Task: estimate the DFT (r2SCAN) result for the (30-1) surface plane of Cd2Ge2AsP3 (C2, No. 5).
Answer: VBM depth below vacuum 5.3 eV

Q: What does Boltzmann equation in PET-MAD, on a structure that the potential relaxed and DFT didn't give for Ca2Pt3O8 (R-3m) (temperature: 300)?
A: The off-diagonal share of the lattice thermal conductivity at 300 K in an MLIP-based BTE calculation is 1.15 %, the fractional four-phonon scattering rate Γ4/Γ_tot of heat-carrying phonons at 300 K from the Boltzmann transport equation (BTE) using an ML interatomic potential is 3.2 %, the phonon mean free path at which the normalized cumulative κL reaches 0.5 (BTE with an MLFF, T = 300 K) is 100.4 nm, the 300 K lattice thermal conductivity (LTC) along a from the Peierls–Boltzmann equation using a machine-learned potential is 26.01 W/m-K, the κ_lat along the b axis at 300 K from the phonon Boltzmann equation with a machine-learned potential is 26.01 W/m-K and the c-axis lattice thermal conductivity at 300 K from the Boltzmann transport equation with a machine-learned potential is 13.48 W/m-K.

Task: estimate the hybrid DFT (HSE06) result for LaNbO4 (C2/c).
Answer: calculated E_gap 5.3 eV
Experiment gives LaNbO4 (monoclinic fergusonite, C2/c) a band gap of 4.35 eV (powder, UV-vis diffuse reflectance).

Task: estimate the Boltzmann equation in the hybrid HSE06 result for Ba6Gd2W3O18 (R-3, No. 148) (temperature: 300) (remark: without scattering by spins).
Answer: HSE06 lattice thermal conductivity κ_lat at 300 K, averaged over x, y and z 1.1 W/m-K, lowest directional lattice thermal conductivity at 300 K from the Boltzmann transport equation with HSE06 0.83 W/m-K and max-to-min anisotropy ratio of the phonon thermal conductivity at 300 K from HSE06 BTE calculations 1.48

Task: estimate the a learned potential, quasi-harmonic to first order, on a structure that the potential relaxed and DFT didn't result for CsCaF3 (Pm-3m, No. 221).
Answer: linear thermal expansion coefficient αc at 300 K calculated with a machine learning interatomic potential 15.8 ppm/K

Task: estimate the DFT (r2SCAN) result for SrTa3O8 (Amm2, No. 38).
Answer: net magnetization 0.0 μB per atom

Q: What does DFT (r2SCAN) give for Rh2H (R-3m, No. 166)?
A: The transport spin polarization (negative if minority spins dominate) is -19 %, the min. plasma freq. over all directions is 7.03 eV, the max. eigenvalue of the ωp tensor is 8.01 eV, the ρ × λ is 4.4 10⁻¹⁶ Ω m², the product of bulk resistivity and mean free path along the most favourable axis is 4.1 10⁻¹⁶ Ω m² and the ρ0λ along the worst transport axis is 5.1 10⁻¹⁶ Ω m².

Task: estimate the G0W0@r2SCAN result for calcite-type AlBO3 (R-3c, No. 167).
Answer: calculated fundamental band gap from G₀W₀ 9.44 eV

Task: estimate the hybrid DFT (HSE06) result for HgCdSn2P4 (I-4).
Answer: calculated direct band gap 0.80 eV

Q: What does Boltzmann equation in PET-MAD, on a structure that the potential relaxed and DFT didn't give for MgZnSe2 (P-4m2, No. 115) (temperature: 300)?
A: The MLIP-BTE ⟨κ_lat⟩ at 300 K is 17.29 W/m-K, the largest principal value of the lattice thermal conductivity tensor at 300 K (machine learning interatomic potential, phonon BTE) is 18.03 W/m-K, the LTC in the most thermally resistive direction at 300 K from the phonon Boltzmann equation with MLIP force constants is 15.82 W/m-K, the ratio of κL along the most conductive direction to that along the least conductive at 300 K (Boltzmann transport, ML interatomic potential) is 1.14, the isotropic average of κl at 300 K in the absence of isotopic disorder (MLFF-based Boltzmann transport calculation) is 18.59 W/m-K and the phonon ⟨Γ/ω⟩ at 300 K (MLIP, BTE) is 0.66 %.

Task: estimate the DFT (r2SCAN) result for ZnTaO3 (P-1, No. 2).
Answer: crystal density 7.14 g/cm^3, energy above the convex hull of competing phases 122 meV per atom and cohesive energy per atom 5.98 eV per atom

Q: What does DFT (r2SCAN) give for the (012) surface plane of Ag2Au (Immm, No. 71)?
A: The electron work function is 4.4 eV.

Q: What does DFT (r2SCAN) give for Fe2Pd6Cu (Fmmm, No. 69)?
A: The ratio of the two largest principal plasma energies (smaller/larger) is 0.97, the total solar absorptance of a smooth, flat surface is 33 %, the visible light transmission (VLT) at 10 nm film thickness is 18 %, the plasmonic figure of merit −ε′/ε″ at 633 nm is 0.37, the reflectance at 633 nm is 66 % and the polarization contrast in reflectance at 633 nm is 1 points.

Task: estimate the DFT (r2SCAN) result for Mg2HfZr3N6 (C2, No. 5).
Answer: polarization contrast in reflectance at 555 nm 4 points

Task: estimate the DFT (r2SCAN) result for ScAlF6 (R-3).
Answer: B0 23 GPa

Q: What does DFT (r2SCAN) give for hcp Re (P63/mmc, No. 194)?
A: The net magnetization is 0.0 μB per atom.

Q: What does r2SCANh give for Ba3Ta2O5N2 (Cmc21, No. 36)?
A: The E_f is -2.7 eV per atom.

Task: estimate the DFT (r2SCAN) result for MgSc3CrZr3N8 (R-3m, No. 166).
Answer: crystal density 5.50 g/cm^3, cohesive energy per atom 6.36 eV per atom and N(EF) 0.155 per eV per atom

Task: estimate the r2SCAN+rVV10 result for Ag2Mg7Cd4I18Br6 (P312, No. 149).
Answer: mean atomic volume 32 A^3/atom

Q: What does DFT (r2SCAN) give for HgCdBe2Te4 (I-42m, No. 121)?
A: The crystal density is 6.13 g/cm^3, the energy above the convex hull of competing phases is 58 meV per atom and the cohesive energy per atom is 2.64 eV per atom.

Task: estimate the DFT (r2SCAN) result for CsLaNi4P4 (P4/nmm, No. 129).
Answer: logarithmic moment ω_log of the Eliashberg spectral function at the r2SCAN level 15.3 meV, r2SCAN London penetration depth λL in the clean limit 63 nm, r2SCAN superconducting coherence length in the clean limit 94 nm, Fermi-surface variation of the superconducting energy gap Δ calculated with r2SCAN 121 % and twice the first moment of the Eliashberg function α²F(ω) in r2SCAN 291 meV²

Task: estimate the hybrid DFT (HSE06) result for CsBC5 (P-6m2).
Answer: mean atomic volume 14 A^3/atom

Q: What does r2SCAN+rVV10 give for BaPtH3 (I4/mmm, No. 139)?
A: The crystal density is 8.29 g/cm^3 and the cohesive energy per atom is 3.73 eV per atom.

Q: What does DFT (r2SCAN) give for the (110) surface plane of Ir2Pt6BeSi3 (P-4m2, No. 115)?
A: The surface energy is 2.2 J m-2.